DFT results

K2BaIrO5 in Immm
functional: MACE-MPA-0 (machine-learned potential)
compression modulus: 59 GPa

Rb3NbO8 in I-42m
functional: DFT (PBEsol)
compression modulus: 32 GPa

GeN in Pnnm
functional: hybrid DFT (HSE06)
remark: doubtful: the cell may not be fully relaxed
compression modulus: 85 GPa

TiNi$_{3}$ in P2$_{1}$/m
functional: PET-OMat-S (machine-learned potential)
compression modulus: 187 GPa

Cs$_{2}$MgGe in Cmcm, constrained to the Cs$_{2}$MgPb lattice
functional: DFT (r2SCAN)
compression modulus: 5 GPa

TaMoC$_{2}$ in P-6m2
functional: MACE-MPA-0 (machine-learned potential)
compression modulus: 361 GPa

Cs$_{4}$RhO$_{4}$ in C2/m
functional: MACE-MPA-0 (machine-learned potential)
compression modulus: 18 GPa

BaMnWO$_{6}$ in P312
functional: DFT (PBEsol)
compression modulus: 102 GPa

CsTlIn$_{2}$ICl$_{3}$ in P1, P1 ordering, 45% unlike pairs
functional: DFT (PBEsol)
compression modulus: 11 GPa

Fe$_{2}$Co in I4/mmm
functional: MEAM (force field)
compression modulus: 201 GPa

W$_{2}$Ru$_{5}$Pt in Amm2
functional: DFT (r2SCAN)
compression modulus: 333 GPa

LaBi2O4I in P4/mmm
functional: BEEF-vdW
compression modulus: 58 GPa

Sn$_{2}$LaPt in Cmcm
functional: DFT (PBEsol)
compression modulus: 89 GPa

C$_{5}$H$_{3}$I$_{2}$N in Fmm2
functional: BEEF-vdW
compression modulus: 6 GPa

cubic GeS in Fm-3m, at a pressure of 2 GPa
functional: rev-vdW-DF2
remark: doubtful
compression modulus: 74 GPa
measured: GeS (alpha-SnS type, Pnma) at ambient pressure: bulk modulus = 40.7 GPa

Au$_{2}$CuTiTe$_{4}$ in I-42m
functional: DFT (r2SCAN)
compression modulus: 58 GPa

TaIr$_{3}$Al$_{2}$ in P6$_{3}$/mmc
functional: DFT (PBEsol)
compression modulus: 248 GPa

La$_{6}$InSn$_{2}$ in P-62m
functional: PET-OMat-S (machine-learned potential)
compression modulus: 38 GPa

TiNiSn in F-43m, on the lattice of ZrNiSn
functional: DFT (PBEsol)
compression modulus: 85 GPa
measured: unstrained TiNiSn (F-43m): bulk modulus = 124.9 GPa

NiRh2Cu5 in Pmmm
functional: PET-OMat-S (machine-learned potential)
compression modulus: 172 GPa

ZrNbNi$_{12}$Sb$_{2}$ in I4/mmm
functional: DFT (r2SCAN)
compression modulus: 194 GPa

Co$_{4}$AsP$_{3}$Te$_{4}$ in Cm
functional: PET-MAD-S 1.6 (machine-learned potential)
compression modulus: 119 GPa

In$_{2}$Ga$_{4}$PSb$_{5}$ in P3m1
functional: PET-MAD-S 1.6 (machine-learned potential)
compression modulus: 48 GPa

Co$_{2}$Si in Fm-3m
functional: DFT (r2SCAN)
compression modulus: 180 GPa